compound & space group & method & remark & ω$_{max}$(Γ) [cm⁻¹] & observed \\
\hline
LaBiO$_{2}$Se & Cmcm & r2SCAN+rVV10 & without LO-TO splitting & 517 & - \\
cesium tribromide & Pnma & r2SCAN+rVV10 & without LO-TO splitting & 210 & - \\
NaPbSCl & P4/mmm & r2SCAN & without LO-TO splitting & 144 & - \\
In$_{2}$Sn$_{17}$ & P1 & r2SCAN+rVV10 & without LO-TO splitting & 199 & - \\
Tl$_{4}$Ta$_{2}$S$_{11}$ & P$\bar{1}$ & r2SCAN+rVV10 & without LO-TO splitting & 507 & - \\
ZnGeS2 & Pnma, No. 62 & r2SCAN & without LO-TO splitting & 368 & - \\
NaBaP & P4/nmm & r2SCAN+rVV10 & without LO-TO splitting & 215 & - \\
ZnScAlO$_{4}$ & R3m & r2SCAN & without LO-TO splitting & 708 & - \\
Y$_{2}$ZnSe$_{4}$ spinel & - & r2SCAN+rVV10 & without LO-TO splitting & 244 & - \\
cubic SrF2 & Fm-3m & r2SCAN & without LO-TO splitting & 289 & highest zone-centre phonon = 383 cm⁻¹ (fluorite, 300 K) \\
aluminum niobate & P2/c & r2SCAN & without LO-TO splitting & 848 & - \\
KNaCl$_{2}$ & P4/mmm & r2SCAN+rVV10 & without LO-TO splitting & 220 & - \\
lithium perchlorate & Pna2$_{1}$ & r2SCAN & without LO-TO splitting & 1200 & - \\
CdAlF$_{5}$ & Immm & r2SCAN+rVV10 & without LO-TO splitting & 669 & - \\
HgICl & Pmc2$_{1}$ & r2SCAN+D4 & without LO-TO splitting & 245 & - \\
RbB$_{5}$C & Pmc2$_{1}$ & r2SCAN & without LO-TO splitting & 1192 & - \\
PtSi2As2 & Pmmn & r2SCAN & without LO-TO splitting & 485 & - \\
Ca3Sc2Ti3O12 & Ia-3d & r2SCAN & without LO-TO splitting & 851 & - \\
Hg$_{2}$Ge$_{2}$O$_{5}$ & C2 & HSE06 & without LO-TO splitting & 929 & - \\
LiSbP2Se6 & R-3, No. 148 & r2SCAN & without LO-TO splitting & 479 & - \\
NaAlSiO4 & P1 & r2SCAN+rVV10 & without LO-TO splitting & 1115 & - \\
Lu2(BO3)F3 & R32 & r2SCAN & without LO-TO splitting & 1229 & - \\
vanadium(V) oxide & Pbcm & r2SCAN+rVV10 & without LO-TO splitting & 967 & V2O5 (layered V2O5 (PDF 41-1426), Pmmn): highest zone-centre phonon = 996 cm⁻¹ (powder, operando Raman spectroscopy) \\
SrLa$_{4}$Ti$_{4}$O$_{15}$ & P3c1 & r2SCAN & without LO-TO splitting & 789 & - \\